[DFT (PBEsol)] ZrTiSi, (001) film, about 7 Å thick (on the ordered crystal's own axes), with Hf for the outermost Zr: mean density of states in a window of roughly ±0.2 eV centred on E_F = 1.015 states/eV per atom
[hybrid DFT (HSE06)] AuAg2SiSe4 (I-42m, no. 121), (100)-oriented surface, 14.4 Å film: mean density of states in a window of roughly ±0.2 eV centred on E_F = 0.282 states/eV per atom
[hybrid DFT (HSE06)] NdNi2Ge2 (I4/mmm): mean density of states in a window of roughly ±0.2 eV centred on E_F = 0.760 states/eV per atom, spin polarization near E_F = 71.99 %, maximum spin magnetic moment on a single atom = 3.417 μ_B
[DFT (r2SCAN)] NiSb2 (Pa-3, no. 205), (001)-oriented surface, 6.2 Å film: mean density of states in a window of roughly ±0.2 eV centred on E_F = 0.293 states/eV per atom
[DFT (r2SCAN)] ErIr2Si2 (I4/mmm): mean density of states in a window of roughly ±0.2 eV centred on E_F = 0.489 states/eV per atom, spin polarization near E_F = -41.27 %, maximum spin magnetic moment on a single atom = 2.767 μ_B [measured: ordered moment 8.76 μB (for Er, neutron diffraction and Mössbauer study)]
[r²SCAN+rVV10+SOC] Rh5Cu (P4/mmm), (110) surface, 7.6 Å film: mean density of states in a window of roughly ±0.2 eV centred on E_F = 1.680 states/eV per atom
[hybrid DFT (HSE06)] Pd8AuSn2 (Immm, no. 71), (010)-oriented surface, 10.8 Å film: mean density of states in a window of roughly ±0.2 eV centred on E_F = 0.302 states/eV per atom
[SOGGA] MgCuZn2Se4 (I-42m): mean density of states in a window of roughly ±0.2 eV centred on E_F = 0.631 states/eV per atom
[DFT (PBEsol)] Nb8Fe (Fmmm, no. 69), (010)-oriented surface, 14.5 Å film: mean density of states in a window of roughly ±0.2 eV centred on E_F = 0.983 states/eV per atom
[DFT (PBEsol)] Pd5Al2 (C2/c, no. 15), (001)-oriented surface, 3.6 Å film (remark: doubtful): mean density of states in a window of roughly ±0.2 eV centred on E_F = 0.386 states/eV per atom
[hybrid DFT (HSE06)] Mn3Pt (Pm-3m, no. 221), (111)-oriented surface, 6.2 Å film: mean density of states in a window of roughly ±0.2 eV centred on E_F = 0.344 states/eV per atom, spin polarization near E_F = -53.94 %, maximum spin magnetic moment on a single atom = 3.977 μ_B
[r²SCAN+rVV10] L12 Fe3Ga (Pm-3m, no. 221), (311)-oriented surface, 5.4 Å film: mean density of states in a window of roughly ±0.2 eV centred on E_F = 0.615 states/eV per atom, spin polarization near E_F = -47.81 %, maximum spin magnetic moment on a single atom = 3.022 μ_B
[vdW-DF3-opt1] HfZr2N (Cmc2_1, no. 36), (100)-oriented surface, 8.0 Å film: mean density of states in a window of roughly ±0.2 eV centred on E_F = 0.930 states/eV per atom
[r²SCAN+SOC] MoRh2 (Pnma, no. 62), (001)-oriented surface, 12.3 Å film: mean density of states in a window of roughly ±0.2 eV centred on E_F = 0.709 states/eV per atom
[SCAN+rVV10] La2Ni3Si2 (C2/m): mean density of states in a window of roughly ±0.2 eV centred on E_F = 0.682 states/eV per atom
[DFT (PBEsol)] NpOs2Si2 (I4/mmm, no. 139), (100)-oriented surface, 4.1 Å film (remark: doubtful): mean density of states in a window of roughly ±0.2 eV centred on E_F = 1.586 states/eV per atom, maximum spin magnetic moment on a single atom = 2.313 μ_B
[HLE17] HfNb2Sb (Cmcm), (001) surface, 7.1 Å film: mean density of states in a window of roughly ±0.2 eV centred on E_F = 1.026 states/eV per atom
[r²SCAN+SOC] CaMgYZn (P4mm, no. 99): mean density of states in a window of roughly ±0.2 eV centred on E_F = 0.755 states/eV per atom, average Fermi velocity = 3.283 10⁵ m/s
[BLYP] Y3NiZn2Al3 (P-62m, no. 189), (10-10)-oriented surface, 12.0 Å film (remark: doubtful: the k-mesh, or the interpolation on it, may be too coarse): mean density of states in a window of roughly ±0.2 eV centred on E_F = 0.754 states/eV per atom
[hybrid DFT (HSE06)] La4PdNi (P4/mcc, no. 124), (101)-oriented surface, 7.1 Å film: mean density of states in a window of roughly ±0.2 eV centred on E_F = 0.734 states/eV per atom
[PBEsol+SOC] K2NiCl4 (I4/mmm, no. 139), (001)-oriented surface, 15.0 Å film: mean density of states in a window of roughly ±0.2 eV centred on E_F = 0.283 states/eV per atom, maximum spin magnetic moment on a single atom = 0.489 μ_B, magnitude of the largest atomic orbital magnetic moment = 0.006 μ_B
[DFT (PBEsol)] HfZr2CN2 (I4/mmm, no. 139), (110)-oriented surface, 6.9 Å film: mean density of states in a window of roughly ±0.2 eV centred on E_F = 0.222 states/eV per atom
[HSE03] Mg3Zn2 (Immm), (100) surface, 4.4 Å film (remark: doubtful): mean density of states in a window of roughly ±0.2 eV centred on E_F = 0.345 states/eV per atom
[hybrid DFT (HSE06)] MnCoGa (I4mm, no. 107), (100)-oriented surface, 5.9 Å film: mean density of states in a window of roughly ±0.2 eV centred on E_F = 0.276 states/eV per atom, spin polarization near E_F = 13.79 %, maximum spin magnetic moment on a single atom = 4.136 μ_B
[DFT (PBEsol)] ordered W0.625Mo0.375 (P4/mmm, no. 123) (remark: doubtful): mean density of states in a window of roughly ±0.2 eV centred on E_F = 0.476 states/eV per atom
[vdW-DF3-opt2] HfZrAsP (P-3m1, no. 164): mean density of states in a window of roughly ±0.2 eV centred on E_F = 0.262 states/eV per atom
[r²SCAN+rVV10] NiIn6Bi2 (P-62m, no. 189), (10-10)-oriented surface, 13.8 Å film: mean density of states in a window of roughly ±0.2 eV centred on E_F = 0.445 states/eV per atom
[r²SCAN+SOC] SrMgAu5 (I-4m2, no. 119), (100)-oriented surface, 7.1 Å film: mean density of states in a window of roughly ±0.2 eV centred on E_F = 0.330 states/eV per atom
[DFT (PBEsol)] L12 YbTl3, (111)-oriented surface, 10.9 Å film (remark: doubtful): mean density of states in a window of roughly ±0.2 eV centred on E_F = 0.695 states/eV per atom
[HSEsol] MgSc4AgZn2 (R-3m, no. 166), (11-20)-oriented surface, 9.6 Å film: mean density of states in a window of roughly ±0.2 eV centred on E_F = 0.735 states/eV per atom
[DFT-LDA] RuPdGa2 (P4/mmm), (110) surface, 8.6 Å film: mean density of states in a window of roughly ±0.2 eV centred on E_F = 0.473 states/eV per atom
[optPBE-vdW] Hf2NbVN4 (Cm, no. 8), (010)-oriented surface, 6.2 Å film: mean density of states in a window of roughly ±0.2 eV centred on E_F = 0.427 states/eV per atom